Calculated properties

GGA-PBEsol gives Pt2Si [I4/mmm] (+1.2% uniaxial strain along [100]) (remark: without LO-TO splitting) a maximum zone-center phonon frequency (no LO-TO splitting) of 342 cm^-1.

GGA-PBEsol predicts that a free-standing 2D crystal of zirconium chloronitride (in-plane uniaxial ε = +0.75%, ⊥ shortest lattice translation) (remark: without LO-TO splitting) has a maximum zone-center phonon frequency (no LO-TO splitting) of 656 cm^-1.

r²SCAN predicts that HgIn [R-3m, #166] (biaxially strained by -1.2% in the (0001) plane) (remark: doubtful: the k-mesh, or the interpolation on it, may be too coarse; without LO-TO splitting) has a maximum zone-center phonon frequency (no LO-TO splitting) of 124 cm^-1.

PET-MAD-S 1.6 (machine-learned potential) gives ordered Cd0.5Zn0.5O [P-4m2, #115] (remark: without LO-TO splitting) a maximum zone-center phonon frequency (no LO-TO splitting) of 504 cm^-1.

LAK gives β-mercury(II) sulfide (remark: without LO-TO splitting) a maximum zone-center phonon frequency (no LO-TO splitting) of 135 cm^-1. In the lab, HgS (F-43m) shows a highest zone-centre phonon of 177 cm⁻¹ (film, optical spectra).

r²SCAN gives Heusler TiCo2Sn [Fm-3m, #225] (remark: without LO-TO splitting) a maximum zone-center phonon frequency (no LO-TO splitting) of 234 cm^-1.

SevenNet-l3i5 (machine-learned potential) predicts that Re4Ag [I4/mmm, #139] (remark: without LO-TO splitting) has a maximum zone-center phonon frequency (no LO-TO splitting) of 176 cm^-1.

GGA-PBE predicts that AlB2-type yttrium disilicide (biaxially strained by +3% in the (0001) plane) (remark: without LO-TO splitting) has a maximum zone-center phonon frequency (no LO-TO splitting) of 328 cm^-1.

GGA-PBEsol predicts that ordered Hf0.5Zr0.5O2 [P-4m2, #115] (+2.4% [001] uniaxial strain) (remark: without LO-TO splitting) has a maximum zone-center phonon frequency (no LO-TO splitting) of 660 cm^-1.

DFT-LDA gives wurtzite gallium mononitride (biaxially strained by +2% in the (0001) plane) (remark: without LO-TO splitting) a maximum zone-center phonon frequency (no LO-TO splitting) of 701 cm^-1. As measured, unstrained GaN (P63mc) has a highest zone-centre phonon of 692 cm⁻¹ (300 K, inelastic x-ray scattering).

DFT-LDA gives HfCo2 [Fd-3m] (remark: without LO-TO splitting) a maximum zone-center phonon frequency (no LO-TO splitting) of 339 cm^-1.

PET-OMat-S (machine-learned potential) gives HfNbN2 [P-6m2, #187] (remark: without LO-TO splitting) a maximum zone-center phonon frequency (no LO-TO splitting) of 579 cm^-1.

r²SCAN gives TiVCN [P4/mmm] (on the lattice of TiNbCN) (remark: without LO-TO splitting) a maximum zone-center phonon frequency (no LO-TO splitting) of 563 cm^-1.

PET-OMAD-S (machine-learned potential) gives ordered In0.8Ga0.2Sb [Imm2, #44] (remark: without LO-TO splitting) a maximum zone-center phonon frequency (no LO-TO splitting) of 197 cm^-1.

GGA-PBE gives LaLuCO [R3m, #160] (+3% [0001] uniaxial strain) (remark: without LO-TO splitting) a maximum zone-center phonon frequency (no LO-TO splitting) of 532 cm^-1.

rVV10 gives ZrS3 [P21/m] (remark: without LO-TO splitting) a maximum zone-center phonon frequency (no LO-TO splitting) of 499 cm^-1. When ZrS3 (P21/m) is measured, the highest zone-centre phonon is 527 cm⁻¹ (298 K, Ag mode, Raman).

GGA-PBEsol predicts that TiTaAl2 [Pmmm, #47] (external pressure of 1.5 GPa) (remark: without LO-TO splitting) has a maximum zone-center phonon frequency (no LO-TO splitting) of 327 cm^-1.

DFT-LDA predicts that ordered In0.5Ga0.5Sb [P3m1, #156] ((10-10) biaxial strain, ε∥ = -3%, ε⊥ = 0) (remark: without LO-TO splitting) has a maximum zone-center phonon frequency (no LO-TO splitting) of 230 cm^-1.

PET-OMat-S (machine-learned potential) gives wurtzite aluminium nitride [P63mc, #186] (remark: without LO-TO splitting) a maximum zone-center phonon frequency (no LO-TO splitting) of 704 cm^-1. In experiments on AlN (F-43m), the highest zone-centre phonon is 646 cm⁻¹ (film, infrared spectroscopic ellipsometry).

PET-OMAD-S (machine-learned potential) predicts that a sheet of YCl3 (-0.75% biaxial strain in its plane) (remark: without LO-TO splitting) has a maximum zone-center phonon frequency (no LO-TO splitting) of 302 cm^-1.

PET-OMat-S (machine-learned potential) gives CoAg3 [Pmm2, #25] (remark: without LO-TO splitting) a maximum zone-center phonon frequency (no LO-TO splitting) of 183 cm^-1.

rigid-ion Morse (force field) gives zinc metatitanate [Pna21, #33] ((001) biaxial strain, ε∥ = +3%, ε⊥ = 0) (remark: doubtful; without LO-TO splitting) a maximum zone-center phonon frequency (no LO-TO splitting) of 773 cm^-1.

GGA-PBE gives Ga2BAs3 [P3m1, #156] (remark: without LO-TO splitting) a maximum zone-center phonon frequency (no LO-TO splitting) of 607 cm^-1.

MACE-MPA-0 (machine-learned potential) predicts that PtFe5 [Cmmm, #65] (remark: without LO-TO splitting) has a maximum zone-center phonon frequency (no LO-TO splitting) of 261 cm^-1.